First-principles data

1. HfSeO, 2D sheet, +2% biaxial strain in its plane: DFT (r2SCAN) (remark: doubtful) ionization energy 3.96 eV
2. Al₂SeS, 2D sheet: DFT-PBE lowest optical phonon at the zone centre (negative if imaginary) 71.94 cm⁻¹
3. cadmium fluoride, 2D sheet: GLLB-SC (remark: doubtful) hole mass (harmonic mean over directions) 2.227 m_e
4. Y₂Sc₃N₅ in C2/m, -3% uniaxial strain along [100]: DFT-PBEsol volume 12.2 Å³/atom
5. AgAlOSe in Pmm2, at 2 GPa: PBE+D3(BJ) calculated band gap 0.00 eV
6. LaB₃C₃ in R3m: DFT-PBEsol volume 9.8 Å³/atom
7. tungsten trisulfide in P4/nmm: PBE+D3(BJ) volume 28.4 Å³/atom
8. Li₇HfO₆ in R3: WC (remark: doubtful: it includes the strain energy of another functional's geometry) formation energy -2.15 eV/atom
9. Rb₆TlAlO₆ in Cm: SevenNet-l3i5 (machine-learned potential) formation energy -1.50 eV/atom
10. TiPdGe₂ in Pmn2₁: PET-OMat-S (machine-learned potential) lowest optical phonon at the zone centre (negative if imaginary) 35.22 cm⁻¹
11. PdNiCuAg in Cm: DFT-PBE calculated band gap 0.00 eV
12. In2GaAlO6 in Cm, +2.25% shear strain between [100] and [010]: optB88-vdW energy relative to the unstrained cell 0.882 meV/atom, shear stress 1.048 GPa
13. B1 holmium arsenide: DFT-PBE (remark: not the ground state) density of states within about 0.2 eV of the Fermi level 8.487 states/eV per atom, mean Fermi velocity 0.304 10⁵ m/s, spin polarisation near the Fermi level -97.41 %, largest spin moment on one atom 3.736 μB
14. HfNb₂WN₄ in Pmm2: DFT-PBEsol longest distance from Nb to its first shell of neighbours 2.237 Å
15. Ta₃NbSi₄C₈ in I4̄m2: PET-OMAD-S (machine-learned potential) formation energy 0.15 eV/atom
16. HfPd₂Te₄Se₂ in P3m1: DFT (LDA) (remark: doubtful: it includes the strain energy of another functional's geometry) formation energy -0.49 eV/atom
17. BaLaMnO₄ in Aem2: PBE+U net magnetic moment 0.57 μB/atom
18. Zn4Se2STe in Pm, +1.5% biaxial strain in the (010) plane, other dimensions held: DFT-PBEsol calculated band gap 0.58 eV
19. Gd₂Fe₁₅Cu₂ in R3̄m: PBE+U volume 13.3 Å³/atom
20. LuRu₃B₂ in P6/mmm, +3% biaxial strain in the (0001) plane: rSCAN density of states within about 0.2 eV of the Fermi level 0.649 states/eV per atom
21. ZrTiSe₄ in P4/mmm: PET-OMat-S (machine-learned potential) volume 22.6 Å³/atom; vs experiment: ZrTiSe4 (P2/m): volume 23.13 Å³/atom (diffraction)
22. lutetium tritelluride, 2D sheet: DFT (r2SCAN) mean distance to the nearest neighbour 2.852 Å, height between the outermost atoms 7.371 Å, lattice constant a 3.860 Å, lattice constant b 6.144 Å, mean distance from the Lu site to its 8 nearest neighbours 3.119 Å
23. TaAsF in P3m1: PBE+D3(BJ) volume 16.1 Å³/atom
24. theta-alumina in C2/m, +1.5% biaxial strain in the (001) plane: revPBE calculated smallest direct gap 4.567 eV; vs experiment: unstrained Al2O3 (α, R-3c): band gap 8.8 eV (direct)